Calculated properties

Experimentally, MgZnO2 (alloy, P63mc) has a band gap of 4.5 eV (film). With HSE06, we obtain for MgZnO2 (Cmmm) (at 3 GPa) a calculated E_g (direct) of 3.839 eV. With WC, we obtain for V3Ge (P4/mmm) an electronic density of states near the Fermi level (within about 0.2 eV) of 1.014 states/eV per atom and a Fermi-surface average of v_F of 2.202 10⁵ m/s. With r²SCAN, we obtain for Ga5AlP3Sb3 (P3m1) (in the unit cell of Ga5AlP3As3) a calculated E_gap of 0.00 eV. With optPBE-vdW, we obtain for SrSbPO6 (P312) a volume per atom of 13.1 Å3/atom. Calculations on B3N2P (I-4m2) (+1.5% biaxial strain in the (110) plane) with PBEsol yield a calculated E_gap of 0.83 eV. With PET-OMAD-S (machine-learned potential), we obtain for GaB2As2Sb (I-4m2) (remark: without LO-TO splitting) an ω_max(Γ) of 613 cm-1. Calculations on Be4IrGa (F-43m) with PET-OMAD-S (machine-learned potential) (remark: without LO-TO splitting) yield an ω_max(Γ) of 768 cm-1. Calculations on MoZr2C3 (P3m1) with PBEsol yield an incompressibility of 181 GPa. Calculations on A15 Mo3Al with r²SCAN (remark: without LO-TO splitting) yield an ω_max(Γ) of 353 cm-1. Calculations on Ga5AlN2P4 (P3m1) with r²SCAN yield a lowest zone-center optical phonon frequency (negative if imaginary) of 53.17 cm-1. With LAK, we obtain for Al4PAs3 (Amm2) (4 GPa) a volume per atom of 21.8 Å3/atom. Calculations on Bi4SeTe5 (C2/m) with r2SCAN+D4 yield an E_f of -0.30 eV per atom. Calculations on AlLaAg2 (R-3m) with PET-OMAD-S (machine-learned potential) yield an E_f of -0.27 eV per atom. With HSE06, we obtain for Z-phase TaCrN (P4/nmm) (+0.5% biaxial strain in the (100) plane) a calculated E_gap of 0.00 eV. With PBEsol, we obtain for TiRhNiAl (F-43m) an E_f of -0.78 eV per atom. Calculations on Na2GeN2 (I4/mmm) (-1.5% biaxial strain in the (100) plane) with SOGGA (remark: without LO-TO splitting) yield an ω_max(Γ) of 971 cm-1. With PBEsol, we obtain for Ba2CaS3 (P-3m1) a volume per atom of 28.4 Å3/atom. With r²SCAN, we obtain for SrMg2In2 (I4/mmm) (remark: without LO-TO splitting) an ω_max(Γ) of 290 cm-1. With PET-MAD-S 1.6 (machine-learned potential), we obtain for Fr2WOCl5 (I4mm) (at 8 GPa) a volume per atom of 23.5 Å3/atom. With rVV10, we obtain for ZrGaAl2 (I4/mmm) (20 GPa) a lowest zone-center optical phonon frequency (negative if imaginary) of 98.90 cm-1. Calculations on RuGa2 (Fddd) (4.5 GPa) with rev-vdW-DF2 yield a volume per atom of 14.1 Å3/atom. With HSEsol, we obtain for B3AlNSb3 (R3m) a volume per atom of 16.6 Å3/atom. Calculations on L10 VIr (P4/mmm) (under biaxial strain of -0.5% in the (100) plane) with r²SCAN yield a lowest zone-center optical phonon frequency (negative if imaginary) of 177.2 cm-1. With r²SCAN, we obtain for Pt3Rh (Pm-3m) an a-axis lattice constant of 3.906 Å, a D_calc of 19.18 g/cm^3, a mean NN distance of 2.762 Å, a smallest first-neighbour distance of platinum of 2.762 Å and a maximum first-shell Pt–neighbour separation r_max of 2.762 Å. Calculations on Ba2SrCaBi2Br2 (R3m) with r²SCAN yield a D_calc of 4.936 g/cm^3, a mean NN distance of 3.285 Å, an a-axis lattice constant of 5.400 Å, a c of 39.17 Å, an average distance from Ca to its 4 nearest neighbors of 3.298 Å and an average distance from Sr to its 4 nearest neighbors of 3.298 Å. Calculations on MgHfFe4 (F-43m) with PET-OMat-S (machine-learned potential) yield a polycrystalline longitudinal elastic wave velocity v_l of 4.939 km s⁻¹, a polycrystalline transverse sound velocity of 3.013 km s⁻¹ and a θ_D from elastic constants of 416.8 K. With PET-OMat-S+D3(BJ) (machine-learned potential), we obtain for CsZnAs (P-6m2) an E_f of -0.39 eV per atom. With PET-OMat-S (machine-learned potential), we obtain for Mn2IrGe (P4/mmm) a Voigt–Reuss–Hill shear modulus of 70.78 GPa, an isotropic Young's modulus in the Voigt–Reuss–Hill (VRH) scheme of 181.9 GPa, a C11 of 194.0 GPa, a C12 of 115.6 GPa, a C13 of 100.0 GPa and a C33 of 255.5 GPa. Measurements on LuPd2Sn (Fm-3m) find an electron–phonon coupling constant of 0.58 (polycrystal, by McMillan's formula, inverted McMillan formula from Tc and the Debye temperature). With PBEsol, we obtain for full-Heusler LuPd2Sn an EPC constant λ of 0.781 and an electron MFP at 300 K of 3.975 nm. With PET-MAD-S 1.6 (machine-learned potential), we obtain for Cd4MgS4Te (I-4m2) a C44 of 24.49 GPa, a Hill-averaged Poisson ratio of 0.361, a polycrystalline longitudinal elastic wave velocity v_l of 4.087 km s⁻¹, a polycrystalline transverse sound velocity of 1.905 km s⁻¹ and a θ_D from elastic constants of 214.1 K. With PBEsol, we obtain for ZrNb2CN2 (Imm2) an E_f of -1.23 eV per atom. With r²SCAN, we obtain for Hg5ZnSe2Te4 (P3m1) (remark: without LO-TO splitting) an ω_max(Γ) of 181 cm-1.